Calculated properties

Calculations on NbBiBa2O6 (space group No. 38) (pressurized to 2.5 GPa) with DFT (r2SCAN) (remark: doubtful: the k-mesh, or the interpolation on it, may be too coarse) yield a cell parameter a of 8.254 Å, a b of 6.248 Å, a c of 6.327 Å, a crystallographic density Dx of 6.845 g/cm³, a mean nearest-neighbor separation of 2.141 Å and a min. O–1NN distance of 1.871 Å.

With hybrid DFT (HSE06), we obtain for a 2D sheet of SnS (uniaxially strained by +3.2% along a shortest lattice vector, transverse dimensions unchanged) (remark: doubtful: the k-points may have missed a band edge, or a crossing of bands) a calculated band gap of 1.9 eV.

With PET-OMAD-S+D3(BJ) (machine-learned potential), we obtain for 2H-CuInO2 (space group P63/mmc) a lowest zone-center optical phonon frequency (negative if imaginary) of 29.22 cm^-1.

Calculations on WMo (space group Cmmm) with LAK yield a volume per atom of 16 Å3/atom.

Calculations on In6GaSb7 (space group R3m) (-1.6% biaxial strain in the (0001) plane) with DFT (r2SCAN) (remark: doubtful) yield a density of states within about 0.4 eV of the Fermi energy of 0.030 states/eV per atom.

Calculations on ordered Ge0.75Si0.25O2 (space group No. 148) (uniaxial strain ε = -0.8% along [1-100]) with PBE+D3(BJ) yield a directional harmonic mean hole mass ⟨1/mh*⟩⁻¹ of 0.935 m0.

Calculations on Ga3Al2AsSb4 (space group Cm) (-3% biaxial strain in the (001) plane) with DFT (PBEsol) yield a maximum distance from As to its first-shell neighbors of 2.486 Å and a perpendicular strain ε⊥ along the (001) normal of 2.429 %.

Calculations on Hf3SSe5 (space group No. 156) (pressurized to 2 GPa) with GW (G₀W₀@PBE) yield a calculated band gap of 0.7 eV.

With PET-OMat-S (machine-learned potential), we obtain for Al2MgCGe (space group No. 156) (pressurized to 6 GPa) a volume per atom of 15 Å3/atom.

Calculations on Ni2CuO3 (space group No. 63) with DFT (PBE) yield a volume per atom of 10 Å3/atom.

Calculations on PtS2 (space group No. 164) ((0001) in-plane biaxial strain of -1.6%) with DFT-LDA yield a calculated band gap of 0.0 eV. Experimentally, unstrained PtS2 (P-3m1) has a band gap of 0.95 eV.

Calculations on CuCo (space group No. 194) with DFT (PBEsol) yield a net magnetic moment μ of 0.8 μB/atom.

Calculations on PbZr2SiO8 (space group No. 119) (uniaxial strain ε = +0.8% along [001]) with PET-MAD-S 1.6 (machine-learned potential) yield an E_strain of 0.819 meV atom⁻¹ and a uniaxial normal stress (compression negative) of 2.645 GPa.

Calculations on Pd3Co7 (space group No. 156) (uniaxial strain ε = +1% along [1-100]) with DFT (PBEsol) yield a net magnetic moment μ of 1.3 μB/atom.

With DFT (PBE), we obtain for ZnSnSe2 (space group No. 160) a calculated band gap of 0.6 eV.

Calculations on InGa2PAs2 (space group Imm2) with GFN1-xTB (tight binding) yield a volume per atom of 24 Å3/atom.

Calculations on Bi2La (space group No. 64) ((010) in-plane biaxial strain of -2%) with PET-OMat-S (machine-learned potential) yield a volume per atom of 33 Å3/atom.

With DFT (PBE), we obtain for ordered CuIn0.5Al0.5O2 (space group No. 12) a ΔEf of -1.6 eV/atom.

Calculations on ordered W0.75Mo0.25SSe (space group No. 8) with LAK yield a calculated band gap of 1.0 eV.

With PW91, we obtain for Rh2LaAs2 (space group No. 129) (+1.5% biaxial strain parallel to (001), zero out-of-plane strain) a calculated band gap of 0.0 eV. Experimentally, unstrained Rh2LaAs2 (tetragonal CaBe2Ge2-type, P4/nmm) has a band gap of 0 eV (metallic, no gap).

With EAM (force field), we obtain for PtCu4 (space group Immm) (remark: doubtful: it relaxed to a cell whose proportions differ from the given one's by over 8%) a volume per atom of 12 Å3/atom.

Calculations on SnZnO3 (space group No. 155) with MACE-MPA-0 (machine-learned potential) yield a lowest zone-center optical phonon frequency (negative if imaginary) of 85.39 cm^-1.

With HSE06@PBE, we obtain for LuGaAl2O6 (space group R3) a calculated band gap of 5.9 eV.

Calculations on CdZrO3 (space group R3c) (-0.5% biaxial strain in the (10-10) plane) with MACE-MPA-0+D3(BJ) (machine-learned potential) yield a volume per atom of 13 Å3/atom.